crystal & space group & theory & result & experiment \\
\hline
β-nickel oxide hydroxide & #12 & DFT (r2SCAN) & net magnetization 0.0 Bohr magnetons per atom & - \\
As1 Bi1 Po1 S2 & #14 & DFT (r2SCAN) & theoretical density 6.28 g/cm3; energy relative to the most stable decomposition products 74 meV atom⁻¹; atomisation energy per atom 2.83 eV atom⁻¹ & - \\
Bi1 Mg3 Pd2 & #123 & DFT (r2SCAN) & Pd d bandwidth W$_{d}$ (middle 80% of filled states) 2.16 eV & - \\
CsSbCl$_{6}$ (cesium hexachloroantimonate(V)) & #166 & r2SCAN+rVV10 & E$_{form}$ -1.4 eV atom⁻¹ & - \\
Cu1 S2 Sc1 & #156 & HSEsol & average volume per atom 18 Å3/atom & volume 18.40 Å³/atom (diffraction) \\
Mo1 Na2 O6 Se1 & #173 & r2SCAN+U & net magnetization 0.0 Bohr magnetons per atom & - \\
Al3 Cu1 O6 & #146 & DFT (PBE) & theoretical density 4.41 g/cm3; energy relative to the most stable decomposition products 69 meV atom⁻¹; atomisation energy per atom 5.54 eV atom⁻¹ & - \\
CaAl$_{2}$O$_{4}$ (monocalcium aluminate) & #10 & DFT (r2SCAN) & average volume per atom 11 Å3/atom & CaAl2O4 (P21/c): volume 12.76 Å³/atom (diffraction) \\
LiCeRu & Pnma & DFT (r2SCAN) & theoretical density 6.99 g/cm3; atomisation energy per atom 4.19 eV atom⁻¹; D(E$_{F}$) 0.56 per eV per atom & - \\
B4 C1 Ta3 & #166 & DFT (r2SCAN) & net magnetization 0.0 Bohr magnetons per atom & - \\
Ca2 O8 Pt3 & #166 & r2SCAN+rVV10 & theoretical density 7.75 g/cm3; energy relative to the most stable decomposition products 7 meV atom⁻¹; atomisation energy per atom 5.08 eV atom⁻¹ & - \\
Al3 Cu1 Gd1 & #107 & DFT (r2SCAN) & average volume per atom 18 Å3/atom & - \\